{"formula": "RuNbO4", "sg": "No. 65", "xc": "PBEsol", "density [g/cc]": 6.471, "mean NN distance [angstrom]": 1.997, "cell length a [angstrom]": 6.495, "lattice parameter b [angstrom]": 6.594, "lattice parameter c [angstrom]": 3.091, "average distance from the Ru site to its 6 nearest neighbors [angstrom]": 1.997}
{"formula": "Cd2AsBr", "case": "2D sheet, uniaxial strain ε_yy = +1.6%, y in-plane and ⊥ shortest lattice vector", "xc": "PBE", "computed band-gap energy [eV]": 0.00}
{"formula": "CdGeAs4P2", "sg": "No. 187", "xc": "PBEsol", "V/N [Å^3/atom]": 18.7}
{"formula": "CoPt2NiSi4", "sg": "No. 6", "case": "pressure: 6 GPa", "xc": "rev-vdW-DF2", "V/N [Å^3/atom]": 13.2}
{"formula": "W6PtAl", "sg": "Pm-3", "xc": "PBEsol", "density [g/cc]": 17.88, "mean NN distance [angstrom]": 2.536, "cell length a [angstrom]": 4.974, "average distance from the W site to its 14 nearest neighbors [angstrom]": 2.890}
{"formula": "Mn2Ni4CdGa", "sg": "No. 166", "xc": "PBEsol", "density of states within about 0.2 eV of the Fermi energy [states/eV per atom]": 0.735, "electron spin polarization in an energy window around E_F [%]": -36.98, "largest local magnetic moment (spin contribution) [Bohr magnetons]": 3.374}
{"formula": "MgF2", "sg": "P42/mnm", "case": "on the lattice of MnF2", "xc": "PET-OMat-S (machine-learned potential)", "isotropic shear modulus μ (Hill approximation) [GPa]": 28.43, "Young's modulus (Voigt–Reuss–Hill average) [GPa]": 65.03, "Voigt-Reuss-Hill Poisson ratio ν_VRH": 0.143, "v_L (polycrystal) [km/s]": 5.230, "transverse wave speed c_T in a polycrystalline solid [km/s]": 3.374, "Debye temperature from elastic constants [K]": 459.6, "experiment": "unstrained MgF2 (rutile, P42/mnm): shear modulus = 55.06 GPa (polycrystal, 298 K, ultrasonic pulse), longitudinal speed of sound = 7.41 km/s (polycrystal, 298 K, ultrasonic pulse), transverse speed of sound = 4.14 km/s (polycrystal); unstrained MgF2 (tetragonal, P42/mnm): Young's modulus = 117 GPa (ceramic), Poisson's ratio = 0.271, Debye temperature = 535 K (single crystal)"}
{"formula": "CoRuNi2Si4", "sg": "Pm", "xc": "MACE-MPA-0 (machine-learned potential)", "bulk modulus [GPa]": 169}
{"formula": "silver indium sulfide", "sg": "No. 43", "xc": "PBE", "remark": "doubtful: it relaxed to a cell whose proportions differ from the given one's by over 8%", "V/N [Å^3/atom]": 25.2, "experiment": "AgInS2 (R-3m): volume = 19.76 Å³/atom (diffraction)"}
{"formula": "germanium telluride", "sg": "No. 194", "case": "fixed SnTe cell", "xc": "PBEsol", "computed minimum direct band gap [eV]": 0.646}
{"formula": "GeSi4C4Sn", "sg": "Imm2", "case": "-1% biaxial strain in the (001) plane", "xc": "PBE", "cell length a [angstrom]": 3.097, "lattice parameter b [angstrom]": 17.83, "lattice parameter c [angstrom]": 4.679, "density [g/cc]": 4.520, "mean NN distance [angstrom]": 1.982, "shortest Si–neighbor distance in the first coordination shell [angstrom]": 1.873}
{"formula": "Al3As2Sb", "sg": "Imm2", "case": "+1.6% uniaxial strain along [100]", "xc": "PET-MAD-S 1.6+D3(BJ) (machine-learned potential)", "V/N [Å^3/atom]": 24.8}
{"formula": "CuGaO2", "sg": "R3m", "xc": "MACE-MPA-0 (machine-learned potential)", "bulk modulus [GPa]": 96, "experiment": "CuGaO2 (delafossite, R-3m): bulk modulus = 202 GPa (powder)"}
{"formula": "K2TaSbO6", "sg": "P4/mmm", "xc": "r2SCAN", "V/N [Å^3/atom]": 12.6}
{"formula": "HgZnS2", "sg": "No. 186", "case": "+1.6% uniaxial deformation along [11-20]", "xc": "r2SCAN", "strain energy per atom [meV/atom]": 1.034, "axial stress under uniaxial loading (tensile positive) [GPa]": 0.912}
{"formula": "CoNiAl2", "sg": "P21", "xc": "PET-OMat-S (machine-learned potential)", "V/N [Å^3/atom]": 12.2}